Simulation summary

cobalt, (0001) thin film, about 12 Å thick, with Pd for the outermost Co / DFT (PBEsol) / magnetic moment: 1.18 Bohr magnetons per atom
NiFe (C2/m) / DFT (r2SCAN) / magnetic moment: 1.77 Bohr magnetons per atom; vs experiment: NiFe (alloy, Fm-3m): saturation moment per atom 1.64 μB (magnetic induction)
tetragonal Co1 Fe2 Mn1 (P4/mmm, no. 123), (1 1 0) facet, 3.9 Å film / DFT (PBE) / magnetic moment: 2.52 Bohr magnetons per atom
hexagonal vanadium disilicide, (0001) facet, 8.5 Å film / RPBE / magnetic moment: 0.25 Bohr magnetons per atom
BiVP2Br2 (Pm) / PBE+D3(BJ) / magnetic moment: 0.04 Bohr magnetons per atom
rhombohedral Co1 Cu1 (R-3m, no. 166), (11-20) facet, 7.5 Å film / DFT (PBE) / magnetic moment: 0.86 Bohr magnetons per atom
orthorhombic Br2 Cr1 Ga1 S2 (Pmm2, no. 25) / DFT (r2SCAN) / magnetic moment: 0.50 Bohr magnetons per atom
trigonal Co2 Pd1 (P-3m1, no. 164) / RPBE / magnetic moment: 1.28 Bohr magnetons per atom
monoclinic B2 Co2 Fe1 Ni1 (Cm, no. 8) / DFT (LDA) / magnetic moment: 0.70 Bohr magnetons per atom
tetragonal Co2 Fe3 (I4/mmm, no. 139), (0 0 1) facet, 21.1 Å film / DFT (PBEsol) / magnetic moment: 2.32 Bohr magnetons per atom
monoclinic Mn2 O7 P1 V1 (Cm, no. 8) / PBEsol+U / magnetic moment: 0.91 Bohr magnetons per atom
CrB2, (11-20) film, about 7 Å thick, with Mo for the outermost Cr / DFT (LDA) / magnetic moment: 0.00 Bohr magnetons per atom
orthorhombic O4 Ta1 V1 (Pmn2₁, no. 31) / r2SCAN+rVV10 / magnetic moment: 0.33 Bohr magnetons per atom
Co1 Fe1, (100) thin film, about 8 Å thick, with Ru for the outermost Fe / DFT (LDA) / magnetic moment: 2.04 Bohr magnetons per atom
trigonal Ni1 Pd5 (P-3m1, no. 164) / DFT (LDA) / magnetic moment: 0.31 Bohr magnetons per atom
orthorhombic Co1 Ni1 Pt2 (Cmmm, no. 65) / DFT (PBEsol) / magnetic moment: 0.82 Bohr magnetons per atom